{"formula": "beta-MgMoO₄", "sg": "C2/m", "case": "substitutional zinc impurity at the magnesium site (ZnMg) (site 2 of 2), 1/4 substitution", "xc": "DFT-r2SCAN", "a-axis length [angstrom]": 10.29, "b-axis length [angstrom]": 9.253, "lattice constant c [angstrom]": 7.050, "mean dopant-site bond length (CN = 6) [angstrom]": 2.091, "relative variation of the volume per atom [%]": 0.191}
{"formula": "LaTiO3", "sg": "C2/m", "xc": "DFT-r2SCAN", "a-axis length [angstrom]": 13.19, "b-axis length [angstrom]": 3.883, "lattice constant c [angstrom]": 5.897, "crystallographic density Dx [g/cm3]": 5.169, "average nearest-neighbor distance ⟨dNN⟩ [angstrom]": 2.023, "conventional-cell β [deg]": 92.76}
{"formula": "scheelite-type SrMoO₄", "sg": "I4₁/a", "case": "substitutional rubidium impurity at the strontium site (RbSr), 1/4 substitution", "xc": "DFT-r2SCAN", "a-axis length [angstrom]": 5.496, "lattice constant c [angstrom]": 12.15, "mean dopant-site bond length (CN = 8) [angstrom]": 2.775, "relative variation of the volume per atom [%]": 4.236}
{"formula": "Ti3FeRh2", "sg": "P4/mmm", "xc": "DFT-r2SCAN", "a-axis length [angstrom]": 2.939, "lattice constant c [angstrom]": 9.763, "crystallographic density Dx [g/cm3]": 7.981, "average nearest-neighbor distance ⟨dNN⟩ [angstrom]": 2.612, "smallest interatomic separation [angstrom]": 2.555}
{"formula": "cubic BaSnO₃", "sg": "Pm3̄m", "case": "substitutional silicon impurity at the tin site (SiSn), 25% Si doping", "xc": "DFT-HSE06", "a-axis length [angstrom]": 4.033, "mean dopant-site bond length (CN = 6) [angstrom]": 1.877, "relative variation of the volume per atom [%]": -6.321}
{"formula": "BaNiO2", "case": "(100) film, about 14 Å thick", "xc": "DFT-PBEsol", "a-axis length [angstrom]": 4.729, "b-axis length [angstrom]": 9.176, "average nearest-neighbor distance ⟨dNN⟩ [angstrom]": 2.045, "z_max − z_min of the atomic positions [angstrom]": 13.30}
{"formula": "Cd2SnO4", "sg": "Pbam", "xc": "DFT-r2SCAN", "a-axis length [angstrom]": 5.587, "b-axis length [angstrom]": 9.934, "lattice constant c [angstrom]": 3.200, "experimental value": "a = 5.546, b = 9.888, c = 3.193 Å (diffraction, on the paper's own axes)"}
{"formula": "In₃GaAl₄As₈", "sg": "Pm", "case": "substitutional sulfur impurity at the arsenic site (SAs) (site 6 of 8), 1/16 substitution", "xc": "DFT-r2SCAN", "a-axis length [angstrom]": 8.218, "b-axis length [angstrom]": 4.153, "lattice constant c [angstrom]": 12.32, "mean dopant-site bond length (CN = 4) [angstrom]": 2.495, "relative variation of the volume per atom [%]": -0.118}